DFT results

According to vdW-DF3-opt1, ZnNiN (P4/mmm, No. 123) has a C33 of 561.2 GPa, a C44 of 26.56 GPa, a Poisson's ratio from the Hill-averaged bulk and shear moduli of 0.381, a longitudinal sound speed in the polycrystalline material of 5.617 km/s, a polycrystalline transverse sound velocity of 2.462 km/s and a θD from the mean sound velocity of 373.4 K. At the HSE06+D3 level, Ca2PbCl6 (P-31m) shows a C33 of 13.63 GPa, a C44 of 3.46 GPa and a Poisson's ratio from the Hill-averaged bulk and shear moduli of 0.279. According to r2SCAN+D3(BJ), SiP (R3m) has a C33 of 33.61 GPa, a C44 of 12.02 GPa and a Poisson's ratio from the Hill-averaged bulk and shear moduli of 0.202. According to DFT-PBEsol, Sr2YO3 (P-3m1, No. 164) (P-3m1 ordering, 17% unlike pairs) has a C33 of 204.6 GPa, a C44 of 77.44 GPa, a largest normal-mode wavenumber at the simulation cell's Brillouin-zone center of 432.0 cm^-1, an energy measured from that of the P-3m1 ordering with an unlike-pair fraction of 33% of 13.01 meV/atom, a Poisson's ratio from the Hill-averaged bulk and shear moduli of 0.243 and a longitudinal sound speed in the polycrystalline material of 6.025 km/s. At the DFT-r2SCAN level, Nb2CuCS2 (P3m1, No. 156) shows a C33 of 305.0 GPa, a C44 of 66.82 GPa, a Poisson's ratio from the Hill-averaged bulk and shear moduli of 0.295, a longitudinal sound speed in the polycrystalline material of 6.619 km/s, a polycrystalline transverse sound velocity of 3.568 km/s and a θD from the mean sound velocity of 484.3 K. According to DFT-r2SCAN, Mg2Pt9Ru (P4/mmm, No. 123) has a C33 of 320.5 GPa, a C44 of 110.8 GPa, a Poisson's ratio from the Hill-averaged bulk and shear moduli of 0.320, a longitudinal sound speed in the polycrystalline material of 4.495 km/s, a polycrystalline transverse sound velocity of 2.312 km/s and a θD from the mean sound velocity of 312.2 K. At the rev-vdW-DF2 level, PtSSe (P63mc) shows a C33 of 36.72 GPa, a C44 of 15.96 GPa and a Poisson's ratio from the Hill-averaged bulk and shear moduli of 0.264. At the DFT-r2SCAN level, ZrSiS4 (I4_1/amd, No. 141) shows a C33 of 228.5 GPa, a C44 of 50.56 GPa, a Poisson's ratio from the Hill-averaged bulk and shear moduli of 0.286, a longitudinal sound speed in the polycrystalline material of 6.725 km/s, a polycrystalline transverse sound velocity of 3.684 km/s and a θD from the mean sound velocity of 441.6 K. At the DFT-PBEsol level, Lu3RuGa2Zn3 (P-62m, No. 189) (remark: doubtful) shows a C33 of 115.8 GPa, a Poisson's ratio from the Hill-averaged bulk and shear moduli of 0.321, a polycrystalline transverse sound velocity of 1.962 km/s and a θD from the mean sound velocity of 249.0 K. At the DFT-PBEsol level, MgZrBi (P4/nmm, No. 129) shows a C33 of 141.2 GPa, a C44 of 25.03 GPa, a Poisson's ratio from the Hill-averaged bulk and shear moduli of 0.284, a longitudinal sound speed in the polycrystalline material of 3.866 km/s, a polycrystalline transverse sound velocity of 2.122 km/s and a θD from the mean sound velocity of 244.7 K. According to WC, hexagonal zinc telluride (P6_3mc, No. 186) has a C33 of 101.7 GPa, a C44 of 19.60 GPa, a Poisson's ratio from the Hill-averaged bulk and shear moduli of 0.297, a longitudinal sound speed in the polycrystalline material of 3.789 km/s, a polycrystalline transverse sound velocity of 2.036 km/s and a θD from the mean sound velocity of 223.5 K. Experimentally, ZnTe (F-43m) has a Poisson's ratio of 0.3 (isotropic average of measured elastic constants) and a longitudinal speed of sound of 3.8 km/s (298 K). Experimentally, ZnTe (cubic, F-43m) has a Debye temperature of 225 K (single crystal). At the DFT-HSE06 level, Al2Se3 (I41md) shows a C33 of 46.23 GPa, a C44 of 19.28 GPa, a Poisson's ratio from the Hill-averaged bulk and shear moduli of 0.241, a longitudinal sound speed in the polycrystalline material of 3.827 km/s, a polycrystalline transverse sound velocity of 2.234 km/s and a θD from the mean sound velocity of 243.3 K. According to DFT-r2SCAN, Zr5Au3 (P4/mmm) has a C33 of 155.5 GPa, a C44 of 55.50 GPa, a Poisson's ratio from the Hill-averaged bulk and shear moduli of 0.364, a longitudinal sound speed in the polycrystalline material of 4.173 km/s, a polycrystalline transverse sound velocity of 1.928 km/s and a θD from the mean sound velocity of 235.2 K. According to DFT-r2SCAN, HfNb2WC4 (R3m) has a C33 of 557.0 GPa, a C44 of 240.5 GPa, a Poisson's ratio from the Hill-averaged bulk and shear moduli of 0.220, a longitudinal sound speed in the polycrystalline material of 7.381 km/s, a polycrystalline transverse sound velocity of 4.420 km/s and a θD from the mean sound velocity of 649.5 K. According to DFT-r2SCAN, BeMg4Te5 (I-4, No. 82) has a C33 of 57.01 GPa, a C44 of 22.94 GPa, a Poisson's ratio from the Hill-averaged bulk and shear moduli of 0.319, a longitudinal sound speed in the polycrystalline material of 4.031 km/s, a polycrystalline transverse sound velocity of 2.078 km/s and a θD from the mean sound velocity of 220.0 K. According to DFT-r2SCAN, Rb2NiCl5 (I4mm, No. 107) has a C33 of 20.53 GPa, a C44 of 8.81 GPa, a largest local magnetic moment (spin contribution) of 0.853 Bohr magnetons, a Poisson's ratio from the Hill-averaged bulk and shear moduli of 0.287, a longitudinal sound speed in the polycrystalline material of 2.885 km/s and a polycrystalline transverse sound velocity of 1.578 km/s. According to DFT-PBEsol, Ta3Ni4 (I4/mmm, No. 139) has a C33 of 373.8 GPa, a C44 of 102.3 GPa, a Poisson's ratio from the Hill-averaged bulk and shear moduli of 0.335, a longitudinal sound speed in the polycrystalline material of 5.053 km/s, a polycrystalline transverse sound velocity of 2.519 km/s and a θD from the mean sound velocity of 353.2 K. According to DFT-PBEsol, Rb3TeO3F3 (R3, No. 146) (at the lattice parameters of Cs3TeO3F3) has a C33 of 16.09 GPa, a C44 of 11.19 GPa, a Poisson's ratio from the Hill-averaged bulk and shear moduli of 0.238, a longitudinal sound speed in the polycrystalline material of 2.700 km/s, a polycrystalline transverse sound velocity of 1.584 km/s and a θD from the mean sound velocity of 188.7 K. At the DFT-HSE06 level, ScTiGeN (P-3m1, No. 164) shows a C33 of 308.1 GPa, a C44 of 103.5 GPa, a Poisson's ratio from the Hill-averaged bulk and shear moduli of 0.238, a longitudinal sound speed in the polycrystalline material of 7.179 km/s, a polycrystalline transverse sound velocity of 4.210 km/s and a θD from the mean sound velocity of 577.7 K. According to DFT-PBEsol, Sr2HfO4 (I4/mmm, No. 139) (P = 15 GPa) has a C33 of 353.2 GPa, a C44 of 60.57 GPa, a Poisson's ratio from the Hill-averaged bulk and shear moduli of 0.304, a longitudinal sound speed in the polycrystalline material of 6.582 km/s, a polycrystalline transverse sound velocity of 3.491 km/s and a θD from the mean sound velocity of 485.3 K. At the DFT-HSE06 level, Ag4SnSb (P4mm, No. 99) shows a C33 of 134.3 GPa, a C44 of 1.67 GPa and a Poisson's ratio from the Hill-averaged bulk and shear moduli of 0.430. At the DFT-r2SCAN level, ScTiSnN (P-3m1, No. 164) shows a C33 of 261.1 GPa, a C44 of 83.58 GPa, a Poisson's ratio from the Hill-averaged bulk and shear moduli of 0.233, a longitudinal sound speed in the polycrystalline material of 6.395 km/s, a polycrystalline transverse sound velocity of 3.772 km/s and a θD from the mean sound velocity of 497.4 K. At the DFT-HSE06 level, CaAl2Te4 (P-42m, No. 111) shows a C33 of 39.35 GPa, a C44 of 1.65 GPa and a Poisson's ratio from the Hill-averaged bulk and shear moduli of 0.400. According to DFT-HSE06, BaMgAl3 (I-4m2) has a C33 of 91.50 GPa, a C44 of 49.05 GPa, a Poisson's ratio from the Hill-averaged bulk and shear moduli of 0.186, a longitudinal sound speed in the polycrystalline material of 5.517 km/s, a polycrystalline transverse sound velocity of 3.426 km/s and a θD from the mean sound velocity of 384.2 K.